DFT results

SnO (tin monoxide), two-dimensional crystal / MS2 / electron affinity: 2.6 eV
Zn2Mg5O7 (C2/m, no. 12), +4.5% uniaxial strain along [010] / rigid-ion Morse (force field) / mean atomic volume: 10 Å³/atom
Ge2N2O (Cmc21, no. 36), +2.4% biaxial strain in the (100) plane / GGA-PBE (remark: doubtful) / strain energy E_s: 9.198 meV per atom
PdCo (P3m1, no. 156), +2.4% uniaxial strain along [0001], other dimensions held / GGA-PBE / net magnetization: 1.1 Bohr magnetons per atom; vs measured: unstrained PdCo (Fm-3m): saturation moment per atom 1.16 μB (extrapolated to 0 K and infinite field, magnetic induction)
Ni3CoGe2Si2 (Pm, no. 6) / GGA-PBEsol / mean atomic volume: 12 Å³/atom
Re2TaTi (Pmmm, no. 47), +2% biaxial strain in the (010) plane / PET-OMAD-S (machine-learned potential) / mean atomic volume: 16 Å³/atom
VTa2C3 (Immm, no. 71), -2.4% biaxial strain in the (100) plane / GGA-PBE / density of states within about 0.2 eV of the Fermi energy: 0.417 states/eV per atom
PbSi4C3Ge2 (P3m1) / DFT-LDA / density of states within about 0.2 eV of the Fermi energy: 0.155 states/eV per atom
WTa2Si6 (C222, no. 21) / PW91 (remark: doubtful: it includes the strain energy of another functional's geometry) / ΔE_f: -0.4 eV per atom
HgPSe2S, two-dimensional crystal / HSE06@PBE / ionisation energy: 6.3 eV
InAg (P-6m2, no. 187) / GGA-PBE / density of states within about 0.2 eV of the Fermi energy: 0.313 states/eV per atom / Fermi-surface average of v_F: 11.09 10⁵ m/s
Al4CuRu (P4/mmm, no. 123) / MACE-MPA-0 (machine-learned potential) / mean atomic volume: 17 Å³/atom
AlGaIn2N4 (P3m1, no. 156), +1% biaxial strain in the (0001) plane / GW (G0W0@PBEsol) / theoretical band gap E_g: 1.2 eV
NaCl-type lithium iodide, at 1 GPa / r2SCAN+SOC / theoretical lowest direct bandgap: 4.970 eV; vs measured: LiI (Fm-3m) at ambient pressure: band gap 6.0 eV
MgSiO3 (C2/m) / DFT-LDA / mean atomic volume: 10 Å³/atom; vs measured: MgSiO3 (Pbca): volume 10.42 Å³/atom (diffraction)
MgZn3Se4 (Pm-3m) / DFT-LDA / VRH shear modulus G: 40.63 GPa / aggregate Young's modulus Y (VRH): 104.9 GPa / C11: 143.7 GPa / C12: 53.80 GPa / C44: 37.99 GPa / Hill-averaged Poisson ratio: 0.291